BaAl2O4 in C2 / HISS / calculated band gap: 6.5 eV [experiment: BaAl2O4 (P63): optical gap = 6.5 eV (roughly, at 10 K, by ultraviolet excitation spectroscopy, on a powder)]
CdZnSe2 in Pmc21 / HSE06 / formation energy: -0.8 eV per atom
Ir3Ru in Pm-3m / PBEsol / electron-phonon coupling constant λ: 0.428 / electrons' mean free path at 300 K: 8.126 nm
ScRuNiSn in F-43m / PBEsol (remark: without LO-TO splitting) / highest zone-center phonon frequency: 246 cm⁻¹